Computed values

MACE-MPA-0 (machine-learned potential) predicts that TaMo2W3 (space group P4/mmm) has a modulus of rigidity (Hill average) of 131.1 GPa, an aggregate Young's modulus Y (VRH) of 348.7 GPa, an elastic constant C$_{11}$ of 558.0 GPa, an elastic constant C$_{12}$ of 233.1 GPa, an elastic constant C$_{13}$ of 232.3 GPa and an elastic constant C$_{33}$ of 570.6 GPa.
MACE-MPA-0 (machine-learned potential) predicts that Ag$_2$PtPd (space group P4/mmm) has a modulus of rigidity (Hill average) of 41.16 GPa, an aggregate Young's modulus Y (VRH) of 111.0 GPa, an elastic constant C$_{11}$ of 210.8 GPa, an elastic constant C$_{12}$ of 53.67 GPa, an elastic constant C$_{13}$ of 102.8 GPa and an elastic constant C$_{33}$ of 154.8 GPa.
PBEsol predicts that Li2TlGaS4 (space group I-4) has a modulus of rigidity (Hill average) of 17.42 GPa, an aggregate Young's modulus Y (VRH) of 45.75 GPa, an elastic constant C$_{11}$ of 53.08 GPa, an elastic constant C$_{12}$ of 30.22 GPa and an elastic constant C$_{13}$ of 36.02 GPa.
PET-OMat-S (machine-learned potential) gives BaAs$_2$ (space group P2$_1$/m) a modulus of rigidity (Hill average) of 18.07 GPa, an aggregate Young's modulus Y (VRH) of 46.39 GPa, a Poisson's ratio (Voigt–Reuss–Hill average) of 0.284, a polycrystalline longitudinal elastic wave velocity v$_l$ of 3.365 km/s, a shear sound speed (polycrystalline) of 1.849 km/s and an elastic-constant Debye temperature T$_D$ of 197.3 K.
PET-OMAD-S (machine-learned potential) predicts that SnPbScI$_7$ (space group Cm) has a modulus of rigidity (Hill average) of 7.92 GPa, an aggregate Young's modulus Y (VRH) of 19.37 GPa, a Poisson's ratio (Voigt–Reuss–Hill average) of 0.223, a polycrystalline longitudinal elastic wave velocity v$_l$ of 2.004 km/s, a shear sound speed (polycrystalline) of 1.197 km/s and an elastic-constant Debye temperature T$_D$ of 117.5 K.
LDA predicts that AgZnVO$_4$ (space group I$\bar{4}$) has a modulus of rigidity (Hill average) of 14.57 GPa, an aggregate Young's modulus Y (VRH) of 40.95 GPa, an elastic constant C$_{11}$ of 85.73 GPa, an elastic constant C$_{12}$ of 56.26 GPa and an elastic constant C$_{13}$ of 69.16 GPa.
PBEsol gives 2H-ZnSe (under 1 GPa) a modulus of rigidity (Hill average) of 28.12 GPa, an aggregate Young's modulus Y (VRH) of 74.36 GPa, an elastic constant C$_{11}$ of 109.5 GPa, an elastic constant C$_{12}$ of 54.61 GPa and an elastic constant C$_{13}$ of 42.48 GPa. Measurements on ZnSe (F-43m) at ambient pressure find a shear modulus of 28.9 GPa (polycrystal, ultrasonic pulse-echo overlap) and a Young's modulus of 67 GPa (polycrystal, standard CVD).
CHGNet 0.3.0 (machine-learned potential) predicts that BaSrFeTaO$_6$ (space group F$\bar{4}$3m) (remark: not the ground state) has a modulus of rigidity (Hill average) of 68.82 GPa, an aggregate Young's modulus Y (VRH) of 177.1 GPa, a frequency of the highest optical mode at Γ in the computed cell of 781.5 1/cm, an E$_{mix}$ (ref. Ba$_2$FeTaO$_6$ and Sr$_2$FeTaO$_6$, both Fm$\bar{3}$m) of 1.033 meV per atom, a Poisson's ratio (Voigt–Reuss–Hill average) of 0.286 and a polycrystalline longitudinal elastic wave velocity v$_l$ of 5.763 km/s.